First-principles data

Calculations on EuGaO3 in C2/m with SevenNet-l3i5 (machine-learned potential) yield a formation energy of -2.27 eV/atom. With PBEsol, we obtain for rhombohedral Ni3FeS8 in R-3 a density of 4.950 g/cm³, a mean distance to the nearest neighbour of 2.177 Å, a lattice constant a of 7.737 Å, a lattice constant c of 9.483 Å and a mean distance from the Ni site to its 6 nearest neighbours of 2.313 Å. With HSEsol, we obtain for orthorhombic VTaS5 in Pmm2 a theoretical band gap of 1.21 eV. Calculations on hexagonal YGdN2 in P-6m2 (pressure: 10 GPa) with AM05+U yield a magnetic moment of 1.75 μB/atom. With LDA, we obtain for tetragonal HfSiO4 in I41md (remark: doubtful) a theoretical band gap of 3.18 eV. Experimentally, HfSiO4 (amorphous) has a band gap of 6.0 eV. Calculations on BiGa3Al2N6 in P3m1 with PBE+D3(BJ) (remark: doubtful) yield a density of states within about 0.4 eV of the Fermi level of 0.211 states/eV per atom. With HSE06@PBE, we obtain for trigonal AlGaN2 in P3m1 (ε_biax = +3% in the (0001) plane) a theoretical band gap of 3.73 eV. With PBE, we obtain for HoCr2Fe2Si2 in Pnnm a lattice constant a of 6.555 Å, a lattice constant b of 7.554 Å and a lattice constant c of 3.869 Å. Calculations on hexagonal MoTaSe4 in P-6m2 (ε_biax = +2.4% in the (0001) plane) with rev-vdW-DF2 yield a lattice constant a of 3.458 Å, a lattice constant c of 12.81 Å, a density of 7.419 g/cm³, a mean distance to the nearest neighbour of 2.591 Å, a shortest distance from Se to its first shell of neighbours of 2.574 Å and a longest distance from Se to its first shell of neighbours of 2.609 Å. Calculations on a 2D slab of PtSnS2Se2 (biaxial in-plane strain ε = +1.2%) with PET-MAD-S 1.6 (machine-learned potential) yield an energy relative to the unstrained cell of 3.354 meV/atom and a mean in-plane stress, positive in tension of 1.114 N/m. Calculations on trigonal AsI3 in P-31m with PBE+D3(BJ) yield a lowest optical phonon at the zone centre (negative if imaginary) of 42.85 cm⁻¹, a mean electronic relative permittivity of 8.509 and a long-wavelength refractive index (mean over directions) of 2.917. Experiment gives AsI3 (R-3) an electronic permittivity of 3.9 (along c) and a refractive index of 2.59 (at 589 nm, greatest principal value). With PBE, we obtain for tetragonal Pb3Zn in I4/mmm a formation energy of 0.12 eV/atom. With rSCAN, we obtain for monoclinic AlGa2InAs4 in Cm (remark: doubtful: it includes the strain energy of another functional's geometry) a formation energy of -0.46 eV/atom. Calculations on orthorhombic Ga2Ni7Ti4 in Pbam with PBE yield a lattice constant a of 5.910 Å, a lattice constant b of 15.73 Å and a lattice constant c of 3.658 Å. Calculations on zinc-blende AlP in F-43m with optB86b-vdW yield a theoretical smallest direct gap of 3.196 eV. Measurements on it find a smallest direct gap of 3.6 eV (298 K, at zone centre). Calculations on trigonal AlGa2P2N in P3m1 (ε_biax = -1% in the (11-20) plane) with PBEsol yield a theoretical band gap of 0.00 eV. With WC, we obtain for orthorhombic PtCoRuSi6 in Imm2 (ε_biax = -1% in the (100) plane) a density of states within about 0.2 eV of the Fermi level of 0.348 states/eV per atom. Calculations on triclinic SbI3Cl8 in P-1 (uniaxial strain ε = -0.5% along [100]) with optB88-vdW (remark: doubtful) yield a hole mass (harmonic mean over directions) of 2.956 m_e. Calculations on a 2D slab of HfTe2I2 with PBEsol (remark: without LO-TO splitting) yield a highest zone-center phonon of 220 cm-1. With PBE, we obtain for trigonal MoWN2 in P3m1 an elastic constant C33 of 623.5 GPa and an elastic constant C44 of 50.56 GPa. With LDA, we obtain for rhombohedral CdBeSSe in R3m a hole mass (harmonic mean over directions) of 0.375 m_e. Calculations on cubic CdZn in Fd-3m with PBEsol yield a lowest optical phonon at the zone centre (negative if imaginary) of 77.78 cm⁻¹. With PW91, we obtain for orthorhombic TaPb2YO6 in Amm2 (uniaxial strain ε = +1.5% along [010]) a volume of 16.1 Å³/atom. With HSE06@PBE, we obtain for cinnabar (HgS) in P3221 (-2.25% biaxial strain in the (10-10) plane, other dimensions held) a theoretical band gap of 1.73 eV. In experiments on unstrained HgS (P3121), the band gap is 2.0 eV (red form). With PBE, we obtain for YAl2 in Fd-3m (-0.5% biaxial strain in the (001) plane) (remark: without LO-TO splitting) a highest zone-center phonon of 388 cm-1. Calculations on tetragonal Pb2LiRbCl6 in P4/mmm (pressure: 3 GPa) with HSE06@PBE yield a theoretical smallest direct gap of 2.452 eV. With PBE, we obtain for orthorhombic Ga3AsSb2 in Imm2 a lowest optical phonon at the zone centre (negative if imaginary) of 53.76 cm⁻¹. Calculations on cubic TiSrO3 in Pm-3m (initialized in Pm-3m symmetry) with LDA yield a formation energy of -3.60 eV/atom. When it is measured, the formation enthalpy is -1670.7 kJ/mol (cubic, 298 K). Calculations on tetragonal Ru2LaKO6 in P4/mmm with WC (remark: doubtful) yield a magnetic moment of 0.06 μB/atom. With PET-OMat-S (machine-learned potential), we obtain for trigonal ZnHgS2 in P3m1 (ε_biax = -3% in the (0001) plane) a volume of 22.5 Å³/atom. Calculations on hexagonal GaBNAs in P-6m2 (uniaxial strain ε = +1% along [11-20]) with PBE+D3(BJ) (remark: without LO-TO splitting) yield a highest zone-center phonon of 906 cm-1. With PBE, we obtain for tetragonal HfZrCrN3 in I4mm (using the CrTiHfN3 cell parameters) a magnetic moment of 0.34 μB/atom.